Calculated properties

vdW-DF3-opt2 predicts that monoclinic Mg4 O5 Zn1 [#12] has a volume per atom of 9.5 A^3/atom.
r2SCAN meta-GGA predicts that ABW-type RbAlSiO4 has a volume per atom of 15.3 A^3/atom.
r2SCAN meta-GGA gives IrAs3O9 [C2/c] a volume per atom of 13.9 A^3/atom.
r2SCAN meta-GGA predicts that Fe4Co3 [R-3m] has a volume per atom of 11.4 A^3/atom.
DFT (PBEsol) gives orthorhombic Nb1 Pt2 [#71] a volume per atom of 15.5 A^3/atom. In the lab, Nb1 Pt2 (Immm) shows a volume of 15.60 Å³/atom (diffraction).
r²SCANh gives orthorhombic Bi2 Mo1 O6 [#29] a volume per atom of 13.9 A^3/atom. When it is measured, the volume is 13.62 Å³/atom (diffraction).
r2SCAN meta-GGA predicts that tetragonal Mo1 Pt4 [#87] has a volume per atom of 15.2 A^3/atom.
r2SCAN meta-GGA predicts that orthorhombic Fe5 Ni1 [#65] has a volume per atom of 11.6 A^3/atom.
r²SCANh gives monoclinic B4 Ga8 O18 [#8] a volume per atom of 11.2 A^3/atom.
r2SCAN meta-GGA gives Hf4MoIr3 [I4/mmm] a volume per atom of 17.3 A^3/atom.
r²SCAN+rVV10 gives Rb2HgGeTe4 [I-42m] a volume per atom of 34.8 A^3/atom.
r2SCAN meta-GGA gives Gd6WO12 [R-3] a volume per atom of 14.1 A^3/atom.
r²SCAN+rVV10 predicts that α-SrAl2O4 has a volume per atom of 13.5 A^3/atom. Measurements on it find a volume of 13.71 Å³/atom (diffraction).
r2SCAN meta-GGA gives monoclinic Mg3 S1 Se2 [#9] a volume per atom of 24.9 A^3/atom.
r²SCAN+D4 gives rhombohedral As3 Sb4 [#166] a volume per atom of 26.8 A^3/atom.
r2SCAN meta-GGA gives BaSrLuBiO6 [F-43m] a volume per atom of 15.2 A^3/atom.
r2SCAN meta-GGA gives orthorhombic Mg1 O5 Sn2 [#63] a volume per atom of 13.0 A^3/atom.
r2SCAN meta-GGA gives YMg4Cu [Cmmm] a volume per atom of 22.0 A^3/atom.
r2SCAN meta-GGA gives orthorhombic Pt1 Sn1 Te1 [#29] a volume per atom of 23.4 A^3/atom.
r2SCAN meta-GGA predicts that orthorhombic Ge2 Ni4 Y1 [#62] has a volume per atom of 14.0 A^3/atom.
r2SCAN meta-GGA gives Li6ZnO4 [P42/nmc] a volume per atom of 8.8 A^3/atom.
r2SCAN meta-GGA gives orthorhombic Mo2 Si3 Ti3 [#38] a volume per atom of 14.7 A^3/atom.
r²SCANh predicts that tetragonal Al2 Ge1 N4 Zn1 [#121] has a volume per atom of 10.8 A^3/atom.
r²SCAN+rVV10 gives InGa4Sb5 [Imm2] a volume per atom of 29.6 A^3/atom.